[HSE06] KAu2SbS4 in I222, #23: calculated VBM–CBM gap = 1.7 eV
[HSE06] Sr2PtHfO6 in C2/m: calculated VBM–CBM gap = 3.5 eV
[HSE06] AcSiBO5 in P3121, #152: calculated VBM–CBM gap = 7.0 eV
[HSE06] C17H12F3NO2 in P-1: calculated VBM–CBM gap = 3.9 eV
[HSE06] LaAg2F6 in C2/m: calculated VBM–CBM gap = 0.0 eV
[HSE06] defect chalcopyrite zinc indium telluride: calculated VBM–CBM gap = 1.7 eV [experimental value: band gap 1.4 eV (roughly, a direct gap, at an unstated temperature, by optical absorption)]
[r²SCAN+rVV10] Ni2SbTe in P-3m1, #164: calculated VBM–CBM gap = 0.0 eV
[HSE06] RaIrCl6 in C2/c, #15: calculated VBM–CBM gap = 1.3 eV
[HSE06] Fe2TiO4 in P21: calculated VBM–CBM gap = 2.3 eV [experimental value: Fe2TiO4 (Fd-3m): band gap 2.12 eV]
[r2SCAN] ZrPt6Cu in P4/mmm, #123: calculated VBM–CBM gap = 0.0 eV
[r²SCAN+rVV10] Ge3As2P in C2/m, #12: calculated VBM–CBM gap = 0.7 eV
[HSE06] Ag2PbHgBr6 in R3, #146: calculated VBM–CBM gap = 2.4 eV
[HSE06] C5H9NO4 in Ibam, #72: calculated VBM–CBM gap = 5.2 eV
[HSE06] Cs3MgF5 in I4/mcm, #140: calculated VBM–CBM gap = 7.1 eV
[r2SCAN] BaCaLaBiO6 in P-1, #2: calculated VBM–CBM gap = 2.5 eV
[HSE06] HfPdGe in P21/m: calculated VBM–CBM gap = 0.0 eV
[HSE06] C5H5N5O2 in P-1, #2: calculated VBM–CBM gap = 2.4 eV
[HSE06] K3Pm2TbSe6 in C2/m, #12 (remark: 4f levels left out): calculated VBM–CBM gap = 2.6 eV
[r²SCAN+U+rVV10] Rb3Co2Cl8 in R-3m, #166: calculated VBM–CBM gap = 0.0 eV
[HSE06] PtAsSe in P213: calculated VBM–CBM gap = 0.0 eV
[r2SCAN] SrPd2InSn in P21/m, #11: calculated VBM–CBM gap = 0.0 eV
[r2SCAN] PdSnTe in P213: calculated VBM–CBM gap = 0.0 eV
[r²SCAN+rVV10] Ba5SiAt4 in I4/m, #87: calculated VBM–CBM gap = 0.0 eV
[r2SCAN] Mn4GaAlC2 in P-6m2, #187: calculated VBM–CBM gap = 0.0 eV
[r2SCAN] AgZn7Ga4 in P-3m1, #164: calculated VBM–CBM gap = 0.0 eV
[HSE06] Cs2CuCl3F in Immm, #71: calculated VBM–CBM gap = 2.9 eV
[HSE06] (H3O)UVO6 in P21/c: calculated VBM–CBM gap = 3.9 eV
[HSE06] TlAlP2S7 in C2: calculated VBM–CBM gap = 3.2 eV
[HSE06] Na2AgCeBr6 in C2, #5: calculated VBM–CBM gap = 4.6 eV
[HSE06] Sr3Cu2Cd2As4 in P-3m1, #164: calculated VBM–CBM gap = 0.8 eV
[r2SCAN] Pt7Ag4 in Cm, #8: calculated VBM–CBM gap = 0.0 eV
[r²SCAN+rVV10] Mg2In2Bi in P-1, #2: calculated VBM–CBM gap = 0.0 eV